Simulation summary

When orthorhombic LaGaO3 in Pnma is calculated with HSE06, the computed lowest direct bandgap is 5.51 eV. When it is measured, the band gap is 4.4 eV.
We ran r²SCAN+rVV10 on Lu2AgAuTe4 in P21 and found that its mass per unit volume is 8.30 g/cm³, its energy relative to the most stable decomposition products is 53 meV atom⁻¹ and its energy of cohesion is 4.22 eV/atom.